L12 AlCu$_3$ [#221] | PBEsol | calculated band gap E$_g$: 0.00 eV
tetragonal TiAgAl$_2$ [#123] | r2SCAN (remark: without LO-TO splitting) | maximum zone-center phonon frequency (no LO-TO splitting): 341 1/cm
reidite (ZrSiO$_4$) [#88] | PBEsol | theoretical density: 5.181 g/cc | average nearest-neighbor distance: 1.740 Å | a-axis lattice constant: 4.739 Å | c: 10.46 Å | ⟨d⟩ from the Si site to its 4 NNs: 1.660 Å [measured: density = 5.16 g/cm³ (reidite, scheelite type), a = 4.73, c = 10.48 Å (scheelite-type, high-pressure phase)]
rock-salt NaI | PBEsol (remark: without LO-TO splitting) | maximum zone-center phonon frequency (no LO-TO splitting): 119 1/cm [measured: NaI (Fm-3m): highest zone-centre phonon = 115 cm⁻¹ (film, far-infrared transmission)]
rhombohedral WB$_2$ [#166] | r2SCAN | product of resistivity and electron mean free path along the c direction: 6.524 10⁻¹⁶ Ω m²
D022 TaAl$_3$ [#139] | PET-OMAD-S (machine-learned potential) | compression modulus: 125 GPa
Co2RhAl3 [P-3m1] | PET-OMAD-S (machine-learned potential) | atomic volume: 11.9 Å^3/atom
tetragonal ordered Mg$_{0.5}$Zn$_{0.5}$O [#115], under biaxial strain of +1.6% in the (100) plane | PBE | hole effective mass m$_h$* harmonically averaged over directions: 0.793 m₀ | E(ε) − E(0): 3.940 meV per atom | average in-plane stress (tensile positive): 3.420 GPa
cubic RhTe$_2$ [#205] | PBEsol | compression modulus: 114 GPa
trigonal WMoCSi [#156] | MACE-MPA-0 (machine-learned potential) | atomic volume: 12.5 Å^3/atom
SiGe [P-6m2], +2.4% biaxial strain in the (0001) plane | r2SCAN | lattice strain Δd/d$_0$ of the (0001) planes: -0.542 %
Au [Fm-3m], -2% biaxial strain in the (001) plane | EAM (force field) | atomic volume: 16.9 Å^3/atom [measured: unstrained Au (Fm-3m): volume = 16.88 Å³/atom (293 K, diffraction)]
ZB GaAs | GW (G0W0@PBE) | calculated band gap E$_g$: 1.34 eV [measured: band gap = 1.43 eV (bulk)]
tetragonal NaZnAs [#129] | HSE06@PBE | calculated E$_g$^dir: 1.230 eV
CsCl-type LaTl | PBEsol | DOS within ~0.2 eV of E$_F$: 0.913 states/eV per atom | Fermi-surface average of v$_F$: 2.777 10⁵ m/s | Voigt–Reuss–Hill shear modulus: 16.13 GPa | E$_{Hill}$: 44.05 GPa | elastic modulus C$_{11}$: 62.43 GPa | elastic modulus C$_{12}$: 50.41 GPa
rock-salt SrO | r2SCAN+D3(BJ) | atomic volume: 17.1 Å^3/atom [measured: volume = 14.99 Å³/atom (diffraction)]
rock-salt TiC [Fm-3m] | PET-MAD-S 1.6 (machine-learned potential) | compression modulus: 247 GPa [measured: bulk modulus = 240 GPa]
trigonal TiHfCAs [#156] | PBEsol | compression modulus: 165 GPa
TaAs2 [I4/mmm] | r2SCAN | E$_f$: -0.23 eV/atom
HfTiWC2 [R3m] | MACE-MPA-0 (machine-learned potential) | compression modulus: 230 GPa
tetragonal NbW$_3$ [#123] | r2SCAN | lowest zone-centre optic mode frequency (negative when imaginary): 151.1 1/cm
tetragonal KAuF$_4$ [#140] | LDA | calculated E$_g$^dir: 2.172 eV
ScNi [Pm-3m], at 4 GPa | PBEsol | atomic volume: 14.8 Å^3/atom [measured: ScNi (Pm-3m) at ambient pressure: volume = 15.94 Å³/atom (diffraction)]
rock-salt PbS, NaCl-type starting structure | r2SCAN+SOC | atomic volume: 26.4 Å^3/atom [measured: volume = 25.98 Å³/atom (200 K, diffraction)]
rock-salt CaTe [#225], (111) biaxial strain, ε$_∥$ = -3%, ε$_⊥$ = 0 | GW (G0W0@PBE) | calculated band gap E$_g$: 2.41 eV [measured: unstrained CaTe (Fm-3m): optical gap = 4.1 eV]
cubic TiPtSi [#216] | PET-OMAD-S (machine-learned potential) | atomic volume: 16.6 Å^3/atom
tetragonal ordered In$_{0.5}$Al$_{0.5}$P [#115] | HSE06@PBE | calculated E$_g$^dir: 2.538 eV [measured: In0.5Al0.5P (alloy, F-43m): smallest direct gap = 2.69 eV (film, 5 K)]
cubic LaAl$_6$ [#221] | LDA (remark: doubtful: the cell is unstable against strain in DFT) | elastic modulus C$_{11}$: 96.43 GPa | elastic modulus C$_{12}$: 13.07 GPa | elastic modulus C$_{44}$: -23.70 GPa
Ca3MgO4 [Pm-3m] | PBEsol (remark: doubtful: the cell and its end members may not have kept one structure) | ΔE$_{mix}$ vs. Fm$\bar{3}$m CaO and Fm$\bar{3}$m MgO: 101.9 meV per atom
tetragonal TlScSe$_2$ [#140] | r2SCAN | effective mass of electrons: 0.40 m₀
tetragonal BaPbSe$_2$ [#123] | LDA (remark: doubtful: the cell and its end members may not have kept one structure) | ΔE$_{mix}$ vs. Fm$\bar{3}$m BaSe and Fm$\bar{3}$m PbSe: 36.81 meV per atom
hexagonal HfNbN$_2$ [#187] | r2SCAN | lowest zone-centre optic mode frequency (negative when imaginary): 129.6 1/cm | phonon-limited basal-plane resistivity at 300 K: 40.76 μΩ-cm | phonon-limited electrical resistivity ρ$_c$ at 300 K: 119.8 μΩ-cm | electron-phonon coupling parameter: 0.630